With PET-OMat-S (machine-learned potential), we obtain for Hf8Mo3WPb4 in I4/mmm (remark: doubtful: it relaxed to a cell whose proportions differ from the given one's by over 8%) an energy of formation of -0.04 eV/atom.
Calculations on Fe substituting for Co in CoPtO4 in I41md (1 in 4) with r²SCAN yield a density of states within about 0.4 eV of the Fermi level of 0.430 states/eV per atom.
Calculations on Mn3Cr5Fe3Si5 in R3m with GGA-PBEsol (remark: doubtful) yield a density of states within about 0.4 eV of the Fermi level of 0.894 states/eV per atom, a spin polarisation near the Fermi level of 43.26 %, a shear modulus (Hill average) of 72.66 GPa, a Young's modulus (Hill average) of 194.6 GPa, a highest zone-centre vibration of the computed cell of 421.8 cm⁻¹ and a largest spin moment on one atom of 2.063 μB.
With HSE06+D3(BJ), we obtain for a neutral S-site vacancy (next to 1 Mo and 2 Ta) in MoTaS2Se2 in Pmc2_1 (calculated in a cell of 24 atoms) a density of states within about 0.4 eV of the Fermi level of 0.230 states/eV per atom.
Calculations on CrSi2 in Fddd with GGA-PBEsol yield a volume of 11.6 Å³/atom. In experiments on CrSi2 (P6422), the volume is 12.02 Å³/atom (diffraction).
With SG4, we obtain for Sn at the In position in InCu2Pd3 in C2/m (1 out of 6) a density of states within about 0.4 eV of the Fermi level of 0.313 states/eV per atom.
Calculations on Cu4Zn2SiGeS8 in Amm2 with r²SCAN yield a mean electron mass of 0.25 m_e.
Calculations on Ca at the Li position in WLiF6 in Fm-3m (1 out of 4) with BEEF-vdW (remark: doubtful: the average over energy may be far from the value at the Fermi level itself, and can even change the other way) yield a density of states within about 0.4 eV of the Fermi level of 0.990 states/eV per atom.
Calculations on MnCoPtZn in F-43m with r²SCAN yield a density of states within about 0.4 eV of the Fermi level of 0.634 states/eV per atom, a spin polarisation near the Fermi level of -35.28 % and a largest spin moment on one atom of 3.647 μB.
With HSE, we obtain for a (001) slab of VLaO4 in I4_1/a (film thickness 5.9 Å) a calculated band gap of 5.01 eV. In the lab, bulk VLaO4 (monoclinic monazite, P21/c) shows a band gap of 3.4 eV (powder, 300 K, diffuse reflectance).
With HSE12, we obtain for a neutral As-site vacancy (site 4 of 4) in ordered AlAs0.8Sb0.2 in Cm (calculated in a cell of 50 atoms) a calculated widest gap near the Fermi level of 0.883 eV, a calculated gap between filled and empty levels of 0.883 eV, a net spin moment of the cell of 1 μB and a largest spin moment on one atom of 0.094 μB.
With HSE, we obtain for RuB in I41md a density of states within about 0.2 eV of the Fermi level of 0.393 states/eV per atom and a mean Fermi velocity of 4.733 10⁵ m/s.
Calculations on ordered InAs0.875Sb0.125 in I-42m with r²SCAN yield a lattice constant a of 6.167 Å and a lattice constant c of 24.64 Å.
With BEEF-vdW, we obtain for Pb at the Sn position in L12 SnNi3 (1 out of 8) a density of states within about 0.4 eV of the Fermi level of 0.955 states/eV per atom.
With HISS, we obtain for a neutral H interstitial in SrAu11Cu in P-1 (26-atom cell) a density of states within about 0.4 eV of the Fermi level of 0.205 states/eV per atom.
With HISS, we obtain for the (110) surface of Fr2RbLuF6 in Fm-3m (10.2 Å film) (remark: doubtful: it includes the strain energy of another functional's geometry) a surface energy of 0.25 J/m2.
Calculations on Ni at the Ge position in chalcopyrite CdGeP2 in I-42d (1 out of 8) with LDA (remark: doubtful) yield a net spin moment of the cell of 0.171 μB and a largest spin moment on one atom of 0.069 μB.
Calculations on a (11-20) slab of ZrNaS2 in R-3m (film thickness 9.1 Å) with optB88-vdW yield a density of states within about 0.2 eV of the Fermi level of 0.258 states/eV per atom.
Calculations on InPd6La2 in P-3m1 with r²SCAN yield a volume of 20.1 Å³/atom.
With GGA-PBEsol, we obtain for Mg3Ca in P6_3/mmc a volume of 26.3 Å³/atom.
Calculations on Ti at the Ta position in MoTaZr2C4 in P1 (1 out of 4) with r²SCAN (remark: doubtful: the cells may differ in a second way, such as a distortion that only some of them made, so their differences needn't come from the stated change) yield a lattice constant a of 3.222 Å, a lattice constant b of 5.556 Å, a lattice constant c of 5.576 Å, a mean distance from the doped site to its 6 nearest neighbours of 2.238 Å and a change in volume per atom of -0.148 %.
Calculations on neutral Cu in an interstitial position in AlGa6InN8 in F-43m (calculated in a cell of 32 atoms) with rSCAN (remark: doubtful) yield a net spin moment of the cell of 0.143 μB and a largest spin moment on one atom of 0.007 μB.
With GGA-PBEsol, we obtain for ordered In4.5Ga0.5Pb in Pmmm (remark: doubtful: the k-mesh, or the interpolation on it, may be too coarse) a density of states within about 0.4 eV of the Fermi level of 0.403 states/eV per atom.
Calculations on MnNi6Ga in P-6m2 with r²SCAN (remark: doubtful) yield a shear modulus (Hill average) of 82.41 GPa, a Young's modulus (Hill average) of 216.4 GPa, an elastic constant C11 of 316.3 GPa, an elastic constant C12 of 151.8 GPa, an elastic constant C13 of 109.2 GPa and an elastic constant C33 of 365.6 GPa.
With r²SCAN, we obtain for Sn substituting for Al (next to 6 Al and 6 Cu) in NiCu2Al2 in R3m (1 in 14) (remark: doubtful) a substitution energy of 1.46 eV.
With LDA, we obtain for Al2AgNi3 in P4/mmm a volume of 11.9 Å³/atom.
Calculations on La4SiAs2Se in P2/m with r²SCAN yield an energy of formation of -1.70 eV/atom.
Calculations on As substituting for Te (site 2 of 2) in Cd4STe3 in Pmn21 (8.33% As) with HSE yield a calculated widest gap near the Fermi level of 1.437 eV and a calculated gap between filled and empty levels of 0.000 eV.
Calculations on Ga2TeSe4 in I4/m with r²SCAN yield a hole mass (harmonic mean over directions) of 1.020 m_e, a shear modulus (Hill average) of 21.25 GPa, a Young's modulus (Hill average) of 48.33 GPa, an elastic constant C11 of 50.08 GPa, an elastic constant C12 of -6.69 GPa and an elastic constant C13 of 11.09 GPa.
With GGA-PBEsol, we obtain for Al at the Ni position (site 2 of 2) in Ni2WTiSi2 in P2_1/m (1 out of 8) a density of states within about 0.4 eV of the Fermi level of 0.573 states/eV per atom.
With HSE, we obtain for Zn2SnGeAs4 in C2 a volume of 24.0 Å³/atom.
With revM06, we obtain for beta-SeO2 in Pmc2_1 a calculated widest gap near the Fermi level of 7.264 eV and a calculated gap between filled and empty levels of 7.264 eV.